DFT results

## zinc-blende boron nitride(110), 7.7 Å film
PBE0@PBE results
theoretical smallest direct gap: 5.364 eV
lab value: BN (hexagonal (layered), P63/mmc): smallest direct gap 6.42 eV (film, 300 K, photocurrent excitation spectroscopy)

## orthorhombic IrAgSi2 in No. 31, neutral vacancy on the iridium sublattice, 32-atom cell
r²SCAN results
density of states within about 0.4 eV of the Fermi level: 0.296 states/eV per atom